[DFT (PBE)] wurtzite CdTe (P6_3mc), (10-10) face, 8.1 Å thick film: average nearest-neighbor distance ⟨dNN⟩ = 2.798 angstrom, slab thickness d between the centres of the outermost atoms = 5.977 angstrom, minimum nearest-neighbour distance = 2.752 angstrom
[PET-OMat-S (machine-learned potential)] beryllium yttrium niobium silicide Be2YNbSi2 (P-3m1), neutral antisite silicon on the niobium sublattice (Si(Nb)), (0001) biaxial strain ε = +2% (indexed on the ordered crystal's axes), 24 atoms per cell, elemental reference states: ΔEf = 3.5 eV
[optB88-vdW] ordered Ta0.5Nb0.5 (Cmme), (010) face, 9.4 Å thick film: electronic density of states near the Fermi level (within about 0.2 eV) = 1.423 states/eV per atom
[SevenNet-0 (machine-learned potential)] KLaZrSnO6 (I4/mmm): bulk modulus K = 152 GPa
[r2SCAN+SOC] Ti2AgCu (P4mm), (110) surface, 4.5 Å film (remark: doubtful: it includes the strain energy of another functional's geometry): surface formation energy = 1.8 J m⁻²
[r2SCAN+D3(BJ)] WMo2VS8 (Pmm2), As substituting for S (next to 1 Mo and 2 W), 6.25% As: unit cell dimension a = 3.185 angstrom, length of lattice vector b = 12.03 angstrom, c lattice constant = 5.522 angstrom, avg. dopant–NN distance (3 neighbors) = 2.532 angstrom, ΔV_atom/V_atom = -0.016 %
[PBE+D3(BJ)] ordered In0.25Ga0.75Se0.25S0.75 (P3m1), neutral antisite indium on the gallium sublattice (In(Ga)) (site 1 of 3), cell size N_atoms = 32: mean outward NN displacement Δr around the defect = 0.120 angstrom, maximum change in position of a host atom = 0.233 angstrom
[r2SCAN meta-GGA] Si2N2O (Cmc2_1), (010) face, 8.3 Å thick film: VBM depth below vacuum = 6.8 eV
[PET-OMAD-S (machine-learned potential)] ScAu2 (I4/mmm): ΔEf = -0.9 eV/atom [experimental value: formation enthalpy = -250.2 kJ/mol (high-temperature direct synthesis calorimetry)]
[DFT (PBE)] cattierite (CoS2), (001) face, 5.4 Å thick film (remark: doubtful: it includes the strain energy of another functional's geometry): surface formation energy = 0.6 J m⁻²
[PET-MAD-S 1.6 (machine-learned potential)] scandium indium gallium nitride Sc3In2GaN6 (P2/m): isotropic shear modulus μ (Hill approximation) = 110.9 GPa, Young's modulus (Voigt–Reuss–Hill average) = 281.7 GPa, maximum phonon frequency at Γ (simulation cell) = 662.2 cm-1, mixing energy relative to ScInN2 and ScGaN2 in the P2/m structure = 25.73 meV/atom, ν_VRH = 0.270, vL (polycrystal) = 7.484 km s⁻¹
[MS2] ordered LiTa0.5Nb0.5O3 (R-3), (11-20) face, 10.4 Å thick film (remark: doubtful: the cells may differ in a second way, such as a distortion that only some of them made, so their differences needn't come from the stated change): VBM depth below vacuum = 7.0 eV
[DFT (PBE)] In4SbAs3 (I-42m): D_calc = 6.768 g/cm3, average nearest-neighbor distance ⟨dNN⟩ = 2.874 angstrom, unit cell dimension a = 7.925 angstrom, c lattice constant = 6.296 angstrom, Sb–neighbour distance averaged over the 6 closest atoms = 3.090 angstrom, As–neighbour distance averaged over the 6 closest atoms = 2.959 angstrom
[r2SCAN+rVV10] GaAl3As3Bi (R3m), neutral gallium monovacancy (V(Ga)), cell size N_atoms = 32 (remark: doubtful: the moment doesn't fit the electron count, so bands are partly filled on this k-mesh): cell spin magnetic moment = 1.222 μ_B, largest on-site spin moment = 0.182 μ_B
[PW91] ordered MnGa0.5Al0.5 (Pmmm), (110) face, 13.0 Å thick film (remark: doubtful: it includes the strain energy of another functional's geometry): surface formation energy = 1.5 J m⁻²
[MACE-MPA-0 (machine-learned potential)] titanium iridium oxide TiIrO4 (P2_1/c): lowest optical phonon frequency at Γ (imaginary shown as negative) = -106.0 cm-1